Within DFT (LDA), the (11-20) face of MoN2Zr (space group No. 187) (t_film = 4.4 Å) is found to have a density of states within about 0.2 eV of the Fermi energy of 0.742 states/eV per atom. The Si_{As} defect in As2CsF12K (space group No. 2) (dopant: Si, 16.7%) was studied in DFT-PBEsol, where its calculated largest gap near EF equals 5.245 eV and its calculated energy of the lowest unoccupied state relative to the highest occupied state equals 0.099 eV. Within DFT-PBE, the (10-10) surface of HgZnSe2 (space group P63mc) (7.3 Å film) is found to have a calculated minimum direct energy gap of 0.741 eV. ZrSnS4 (space group P2/m) was studied in PBE+D3(BJ), where its cell volume per atom equals 22.2 A^3/atom. Within DFT-PBEsol, a neutral Ge vacancy (site 2 of 5) in SiGe (space group P1) (30-atom cell) (remark: doubtful: a label or description may not fit the structure that was computed) is found to have a net spin magnetisation per cell of 0.314 μ_B and a largest atomic spin magnetic moment of 0.024 μ_B. The (1 1 0) face of elemental tin (space group No. 225) (t_film = 3.4 Å) was studied in BLYP (remark: doubtful: it includes the strain energy of another functional's geometry), where its surface energy σ equals 0.12 J/m^2. As measured, Sn (I41/amd) has a mean surface energy of 0.685 J/m² (in Sn vapour, wire stretching). Within DFT-PBEsol, Co3Ir (space group No. 221) is found to have a bulk modulus K of 227 GPa. Within HSE06@PBE, the (0 0 1) face of AgCl2Cs (space group No. 63) (t_film = 5.8 Å) is found to have a calculated minimum direct energy gap of 4.347 eV. The (10-10) face of ferrous selenide (space group No. 194) (t_film = 12.9 Å) was studied in DFT-PBEsol, where its workfunction equals 4.97 eV. Experiment gives FeSe (P4/nmm) a work function of 5.05 eV (on the (001) face, by laser photoemission, on a cleaved crystal). Within DFT-PBEsol, the (10-11) face of Hf2N2Se (space group No. 164) (t_film = 11.2 Å) is found to have a surface energy σ of 2.18 J/m^2. Within DFT-PBE, the (11-20) face of Al2AsSb (space group No. 160) (t_film = 8.5 Å) is found to have a conduction band minimum below the vacuum level of 4.13 eV. A 2D sheet of SSeSn (space group No. 11) (2 ML) was studied in hybrid DFT (HSE06), where its IP equals 6.60 eV. Within RPBE, the Vac_{C}^0 defect in CGe7 (space group No. 215) (in the carbon-rich limit, using a cell of 32 atoms) (remark: doubtful: it includes the strain energy of another functional's geometry) is found to have an energy of formation of -0.65 eV. Within PET-OMAD-S+D3(BJ) (machine-learned potential), lithium selenogallate (space group No. 160) is found to have a lowest ω_opt(Γ) (< 0 if imaginary) of 46.96 cm^-1. The Ta_{Sn} defect in MgO4SnZn (space group No. 74) (1-in-4 replacement) was studied in DFT-PBEsol, where its unit-cell parameter a equals 6.086 Å, its lattice constant b equals 6.143 Å, its c equals 8.647 Å, its ⟨dNN⟩ (dopant site, 4-fold coordination) equals 1.871 Å and its relative change in mean atomic volume equals 1.044 %. The N_{C} defect (next to 3 Ti and 3 V) in Al2C2Ti3V (space group No. 156) (dopant: N, 12.5%) was studied in DFT (r2SCAN), where its density of states within about 0.4 eV of the Fermi energy equals 0.432 states/eV per atom.